crystal	space group	case	method	computed widest gap near the Fermi level [eV]	computed gap between filled and empty levels [eV]	experiment
Hf3ZrO8	I-42m	-	PBE	4.479	4.479	-
BiSbSe2I2	Pmn21	As-on-Se substitution (next to 1 Bi and 2 Sb), 1 in every 8 substituted	PBE+D3	1.067	0.000	-
ZnGa2O4	I41/amd	N substituting for O, 1 in 16	PBE	1.623	0.000	-
ordered Mg0.25Zn0.75O	P-43m	-	LDA	1.367	1.367	Mg0.25Zn0.75O (alloy, P63mc): band gap 3.83 eV (film, optical absorption)